DFT results

According to HSE06 hybrid DFT, ZnPd4Sc5(101) surface (space group P4/mmm) (9.6 Å film) has a work function φ of 3.7 eV. At the DFT (PBEsol) level, CuYSrS3 (space group P2_1/m) shows a min. optical phonon freq. at Γ (imag. as negative) of 60.93 1/cm. At the MVS level, Ti4C2SbP(11-20) surface (space group P-6m2) (7.9 Å film) shows a work function φ of 4.1 eV. According to r2SCAN meta-GGA, a neutral gold-on-magnesium antisite (Au_Mg) (7-fold site) in Au2NiMg4 (space group R-3m) (28-atom cell) has a density of electronic states g(E) within roughly 0.4 eV on either side of the Fermi level of 0.343 states/eV per atom. According to MS-B86bl, a cobalt-on-iridium substitution (Co_Ir) in NiIrNbMg (space group F-43m) (1 in 8) (remark: doubtful: it includes the strain energy of another functional's geometry) has a substitution energy of 1.2 eV. According to r2SCAN meta-GGA, the (11-20) surface of Ti4Co3Pd (space group R-3m) (4.2 Å film) (remark: doubtful) has a work function φ of 4.1 eV. According to TM, a neutral rhodium-on-zirconium antisite (Rh_Zr) in GaRhZr4 (space group I422) (24-atom cell) has a density of electronic states g(E) within roughly 0.4 eV on either side of the Fermi level of 1.061 states/eV per atom. At the HSE06 hybrid DFT level, the (110) surface of ScZr2Fe (space group Pnma) (7.7 Å film) shows a work function φ of 3.1 eV. According to DFT (PBEsol), neutral interstitial hydrogen (H_i) in Ta3MgB8 (space group P6/mmm) (48-atom cell) has a density of electronic states g(E) within roughly 0.4 eV on either side of the Fermi level of 0.213 states/eV per atom. At the r2SCAN+SOC level, Zn3AuSr(100) surface (space group I4mm) (4.3 Å film) shows a work function φ of 3.1 eV. According to r2SCAN meta-GGA, MnI2O6 (space group P21) (remark: not the ground state) has a largest atomic spin magnetic moment of 4.499 μ_B. Experiment gives MnI2O6 (P21) an ordered moment of 4.47 μB (for Mn, 1.6 K, neutron powder diffraction). At the CAM-B3LYP level, Ru substituting for Cu in Cu2O (space group Pn-3m) (1 in 16) shows a calculated largest spacing between adjacent energy levels near the Fermi level of 3.696 eV, a calculated occupied-unoccupied gap of 3.696 eV, a total spin magnetic moment of the cell of 2.998 μ_B and a largest atomic spin magnetic moment of 2.157 μ_B. Measurements on undoped Cu2O (Pn-3m) find a band gap of 2.17 eV. At the r2SCAN+rVV10 level, a neutral vacant copper site (Va_Cu) (next to 12 Cu, 1 La and 1 Ni) in Cu11NiLa (space group P-1) (26-atom cell, from the pure elements) (remark: doubtful: it includes the strain energy of another functional's geometry) shows a formation enthalpy of 1.1 eV. At the rVV10 level, a nanosheet of ordered ReS0.5Se0.5Te (space group P-1) (2 layers) shows an ionisation energy of 5.1 eV. At the LC-ωPBE level, ordered Cd0.75Zn0.25Se0.5Te0.5 (space group Pmm2) shows a calculated largest spacing between adjacent energy levels near the Fermi level of 5.761 eV and a calculated occupied-unoccupied gap of 5.761 eV. According to HSE06 hybrid DFT, Al2Zn2Mg7(010) surface (space group C2/m) (8.2 Å film) has a work function φ of 3.5 eV. According to SCAN+rVV10, a neutral arsenic-on-gold antisite (As_Au) in AuCaAs (space group P6_3mc) (24-atom cell) has a calculated occupied-unoccupied gap of 0.000 eV. According to AM05, the (11-20) surface of InBi (space group P-6m2) (12.0 Å film) has a density of electronic states g(E) within roughly 0.2 eV on either side of the Fermi level of 0.615 states/eV per atom. At the BEEF-vdW level, HfAs(001) surface (space group Cmcm) (4.4 Å film) shows a work function φ of 4.4 eV. According to HSE06 hybrid DFT, neutral interstitial boron (B_i) in Ru5Mo2W (space group Fmm2) (32-atom cell, from the pure elements) (remark: doubtful: it includes the strain energy of another functional's geometry) has a formation enthalpy of -0.3 eV. According to BLYP, Rh2ScSi2(100) surface (space group I4/mmm) (5.9 Å film) (remark: doubtful: it includes the strain energy of another functional's geometry) has a γ_surf of 1.4 J m⁻². At the optB88-vdW level, the (11-20) surface of Sc2SnN (space group R-3m) (9.8 Å film) shows a work function φ of 3.3 eV. At the HISS level, GaPd6Ca2 (space group C2/m) shows a density of electronic states g(E) within roughly 0.4 eV on either side of the Fermi level of 0.235 states/eV per atom. At the HSE06 hybrid DFT level, Zn3BeSe4 (space group P-43m) shows a calculated electronic band gap of 2.9 eV.